Simulation summary

EAM (force field) run on tetragonal Cu15Al4 (space group No. 123), -2% biaxial strain parallel to (001) finished: E_strain = 4.100 meV/atom, average in-plane stress (tensile positive) = -2.792 GPa
revPBE run on tetragonal ordered SnS0.5Se0.5 (space group No. 123) finished: energy per atom referenced to the R-3m atomic arrangement = 8.899 meV/atom
LDA run on monoclinic Pd3PtGe2Si2 (space group No. 6) (remark: doubtful: it includes the strain energy of another functional's geometry) finished: formation energy = -0.55 eV per atom
GGA-PBE run on NbWGeSi3 (space group Amm2), +3.6% biaxial strain in the (100) plane, other dimensions held finished: N(E) within ~0.2 eV of EF = 0.294 states/eV per atom, E_strain = 51.88 meV/atom, average in-plane stress (tensile positive) = 14.16 GPa
rev-vdW-DF2 run on orthorhombic Cr2OSI2 (space group No. 25), 2 GPa finished: maximum atom-resolved spin moment = 2.941 μ_B
r²SCAN+D3(BJ)-ATM+SOC run on tetragonal TaMo3 (space group No. 139) finished: N(E) within ~0.4 eV of EF = 0.471 states/eV per atom
SevenNet-l3i5 (machine-learned potential) run on rhombohedral Ru2PtNiSi8 (space group No. 160) finished: lowest zone-centre optic mode frequency (negative when imaginary) = 50.26 cm-1
GGA-PBEsol run on y-yttrium pyrosilicate, +2% strain along [100], no Poisson relaxation finished: hole eff. mass (directional harmonic avg.) = 4.556 m_e, E_strain = 2.496 meV/atom, uniaxial stress σ (positive in tension) = 3.260 GPa
LDA run on rhombohedral ordered Ge0.125Si0.875 (space group No. 160), -1% biaxial strain parallel to (0001) finished: a = 3.807 angstrom, unit-cell edge length c = 37.81 angstrom, D_calc = 2.826 g/cm³, average nearest-neighbor distance ⟨dNN⟩ = 2.337 angstrom, d_min(Ge–first shell) = 2.350 angstrom, first-shell Ge bond distance (max.) = 2.383 angstrom
MACE-MPA-0 (machine-learned potential) run on magnesium oxide finished: ΔE relative to the WZ phase = -71.81 meV/atom
revPBE run on MnS2, sheet (remark: not the ground state) finished: N(E) within ~0.2 eV of EF = 0.383 states/eV per atom, spin polarization ratio near the Fermi energy = -28.21 %, maximum atom-resolved spin moment = 2.455 μ_B
PET-OMat-S+D3(BJ) (machine-learned potential) run on SrScGeH (space group P-6m2) finished: average volume per atom = 20.2 Å³ per atom
PET-OMat-S+D3(BJ) (machine-learned potential) run on rutile GeO2 (space group P42/mnm) (remark: without LO-TO splitting) finished: ω_max(Γ) = 801 cm-1; vs expt.: highest zone-centre phonon = 873 cm⁻¹ (rutile-type, 300 K, micro-Raman spectroscopy)
PW91 run on CoCu3In4 (space group P3m1) finished: magnetic moment per atom = 0.15 Bohr magnetons per atom
rVV10 run on Pb2ZnF6 (space group I4/mmm), at 2.5 GPa finished: average volume per atom = 13.8 Å³ per atom
GGA-PBE run on omega-phase titanium, 6 GPa finished: relative change in volume ΔV/V0 = -4.801 %
EAM (force field) run on C15 TiCo2 finished: average volume per atom = 13.1 Å³ per atom; vs expt.: volume = 12.55 Å³/atom (diffraction)
GGA-PBEsol run on hexagonal Li3P (space group P63/mmc), +2% biaxial strain in the (0001) plane (remark: without LO-TO splitting) finished: ω_max(Γ) = 488 cm-1
r²SCAN run on Zr2MoRu3Si3 (space group Amm2) finished: N(E) within ~0.2 eV of EF = 0.544 states/eV per atom
rigid-ion Morse (force field) run on GdScO3 (space group Pnma), +1% biaxial strain in the (001) plane finished: E_strain = 2.248 meV/atom, average in-plane stress (tensile positive) = 2.787 GPa
PET-MAD-S 1.6 (machine-learned potential) run on monoclinic W3Ta (space group No. 10) finished: B0 = 211 GPa
PET-OMat-S (machine-learned potential) run on rhombohedral ordered In0.5Ga0.5N (space group No. 160) finished: lowest zone-centre optic mode frequency (negative when imaginary) = 107.2 cm-1
PET-OMAD-S (machine-learned potential) run on Ba3Mo2O7 (space group I4/mmm) finished: B0 = 139 GPa
GGA-PBE run on tetragonal V2WCrN2 (space group No. 99) finished: formation energy = -0.68 eV per atom